Crystal  Space group  Case  Theory  Remark  Volume per atom [Å^3/atom]  experiment
LiFeCl4  Cmmm, no. 65  -  DFT-r2SCAN  doubtful: it relaxed to a cell whose proportions differ from the given one's by over 8%  21.3  -
LaRu2Si2N  I4/mmm, no. 139  -  DFT (LDA)  -  15.5  -
KLiSnS2  C2/m  at 4 GPa  DFT-HSE06  -  22.8  -
ordered PtSe1.5Te0.5  P3m1, no. 156  +1% uniaxial deformation along [1-100]  r2SCAN+D3(BJ)  -  21.7  -
ZrNbV2Ge2  P4mm  -  TM  doubtful: the cell isn't fully relaxed  15.9  -
In5N2As2Sb  R3m, no. 160  -  DFT-r2SCAN  -  24.0  -
L12 HfPt3  Pm-3m  -  DFT (LDA)  -  15.4  HfPt3 (P63/mmc): volume 15.83 Å³/atom (diffraction)
C54 titanium disilicide  Fddd, no. 70  -  DFT-PBEsol  -  13.8  volume 14.14 Å³/atom (diffraction)
hexagonal zirconium ruthenium phosphide  -  -  AM05  -  14.8  -
Ir5Au  P4/mmm, no. 123  -  r2SCAN+rVV10  -  14.6  -
YInS2  R-3m, no. 166  -  SevenNet-l3i5 (machine-learned potential)  -  26.1  -
In3GaSbAs3  P3m1, no. 156  -  DFT (LDA)  -  27.6  -
Ag2AlGaS4  I-4, no. 82  -  r2SCAN+D3(BJ)-ATM  -  21.1  -
Ir2RhAl3  Cmmm, no. 65  -  SCAN+rVV10  -  12.9  -
Cs2CoCl4F2  I4/mmm  -  DFT-PBEsol  doubtful  26.2  -
NiAgIn  Imma, no. 74  -  r2SCAN+rVV10  -  18.1  -
Pb3SnS4  R-3m, no. 166  P = 8 GPa  SG4  -  22.4  -
Ca4O3  P-43m  -  DFT-r2SCAN  -  21.5  -
BeAlSiPN2  Cc  -  DFT-r2SCAN  -  11.4  -
La2CdO2  Fmmm, no. 69  -  DFT-PBEsol  -  22.2  -
BaSnTe2  R-3m, no. 166  -  PET-MAD-S 1.6 (machine-learned potential)  -  38.1  -
Rb3BiSe4  I-43m  -  DFT-HSE06  -  37.7  -
MgCd2HgTe4  P-42m, no. 111  P = 2 GPa  r2SCAN+D3(BJ)  -  32.8  -
Ga2AlNP2  I-4m2, no. 119  -  rSCAN  -  17.2  -